1. Ga3InBAs5 (space group R3m): DFT-r2SCAN mean atomic volume 22 Å³/atom
2. MoMnGe (space group P-62m): mBEEF (remark: doubtful: it includes the strain energy of another functional's geometry) formation enthalpy 0.0 eV atom⁻¹
3. ordered Nb0.75Ta0.25Mo (space group P4/mmm): DFT-HSE06 mean atomic volume 16 Å³/atom
4. calcium iridium aluminum oxide (CaIrAlO6) (space group P-31c): SevenNet-0 (machine-learned potential) mean atomic volume 12 Å³/atom
5. CoPd3 (space group Pmmn), spins up-up-down-down: DFT-PBEsol average nearest-neighbor distance ⟨d_NN⟩ 2.656 angstrom
6. PbClI (space group P4/nmm): DFT (LDA) theoretical band-gap energy 2.4 eV
7. BaCoZnAl (space group R3m), +3% biaxial strain in the (11-20) plane: DFT (LDA) density of states within about 0.2 eV of the Fermi energy 0.801 states/eV per atom, mean Fermi velocity ⟨v_F⟩ 3.154 10⁵ m/s
8. potassium hexafluoroaluminate (K3AlF6) (space group I4/mmm): DFT-PBEsol formation enthalpy -3.1 eV atom⁻¹ [lab value: K3AlF6 (I41/a): formation enthalpy = -3358.1 kJ/mol]
9. CBrN (space group Pmmn), (010) in-plane biaxial strain of +1.6%: HSE06+D3 longest N bond length in the first coordination shell 1.157 angstrom, out-of-plane strain ε_⊥ for the (010) orientation -1.645 %
10. intermetallic Cu3AgAl3 (space group P1), P1 configuration, 50% heteroatomic pairs: PET-OMAD-S (machine-learned potential) mean atomic volume 14 Å³/atom
11. ErLa2O4Cl (space group P4/mmm): DFT-PBEsol (remark: not the ground state) mean atomic volume 18 Å³/atom
12. HfTi2Cr2N5 (space group R3m), +1.6% biaxial strain in the (0001) plane: DFT-PBEsol mean atomic volume 10 Å³/atom
13. Cd4SnS3Se2 (space group R3m): DFT-PBEsol formation enthalpy -0.5 eV atom⁻¹
14. intermetallic Sc2Ni9Ga (space group P4/mmm), (001) in-plane biaxial strain of -1.2%: DFT (LDA) (remark: doubtful) mean atomic volume 11 Å³/atom
15. lutetium(III) sulfide (Lu2S3) (space group Pnma), -1% uniaxial deformation along [001]: DFT-PBEsol CBM effective mass 0.38 m0
16. intermetallic PuRh3 (space group Pm-3m), (110) in-plane biaxial strain of +2%: PET-OMat-S (machine-learned potential) mean atomic volume 17 Å³/atom [lab value: unstrained PuRh3 (Pm-3m): volume = 16.11 Å³/atom (diffraction)]
17. intermetallic NiAgCu6 (space group Pmm2): DFT-HSE06 theoretical band-gap energy 0.0 eV
18. Al4SiO8 (space group C2/m), (001) in-plane biaxial strain of -3.6%: DFT-r2SCAN (remark: doubtful: two programs disagree under PBEsol) E_strained − E_unstrained 32.76 meV atom⁻¹
19. titanium platinum silicide (Ti3PtSi4) (space group Pm): DFT-r2SCAN minimum first-shell coordination distance d_min of Si 2.420 angstrom, longest Si bond length in the first coordination shell 2.845 angstrom
20. intermetallic BaPtCdGa2 (space group I-4m2), -2.25% uniaxial deformation along [110]: LDA (VWN) density of states within about 0.2 eV of the Fermi energy 0.652 states/eV per atom
21. intermetallic Mn2CoAl (space group F-43m): N12 (remark: doubtful) formation enthalpy -0.3 eV atom⁻¹
22. calcium lithium germanide (CaLiGe) (space group P6_3/mmc): DFT (LDA) (remark: doubtful) density of states within about 0.2 eV of the Fermi energy 0.490 states/eV per atom
23. intermetallic VMo3 (space group Fm-3m): DFT-r2SCAN theoretical band-gap energy 0.0 eV
24. lanthanum dititanate (La2Ti2O7) (space group P2_1): DFT-PBEsol (remark: without LO-TO splitting) ω_max(Γ) 781 cm-1
25. calcium nickel nitride (Ca2NiN2) (space group I4/mmm), under +3.6% shear between [001] and [110]: DFT-r2SCAN maximum local spin moment 1.073 μ_B, E_strained − E_unstrained 2.283 meV atom⁻¹, shear stress τ 1.322 GPa
26. molybdenum silicide (MoSi) (space group P2_13): DFT-HSE06 theoretical band-gap energy 0.0 eV
27. barium potassium bismuth telluride (BaKBiTe3) (space group P2_1/m): PET-MAD-S 1.6 (machine-learned potential) (remark: without LO-TO splitting) ω_max(Γ) 133 cm-1
28. SrTeWO6 (space group P3), with the lattice vectors of BaTeWO6: DFT-HSE06 CBM effective mass 1.79 m0
29. hafnium tin platinum sulfide (HfSnPt2S8) (space group C2/c): DFT-r2SCAN mean atomic volume 22 Å³/atom
30. neptunium diboride (NpB2) (space group P6/mmm): DFT (LDA) net spin moment 0.0 Bohr magnetons per atom [lab value: saturation moment per atom = 0.1 μB (AlB2 type, approximate, magnetization)]
31. Zr6CrSb2 (space group P-62m): optB86b-vdW mean atomic volume 21 Å³/atom
32. zirconium niobium tungsten carbide (ZrNb2WC4) (space group C2/m): DFT-r2SCAN unit-cell edge length a 10.55 angstrom, lattice constant b 3.178 angstrom, unit-cell edge length c 5.519 angstrom, density ρ 9.281 g/cm³, average nearest-neighbor distance ⟨d_NN⟩ 2.217 angstrom, conventional unit cell angle β 100.1 degrees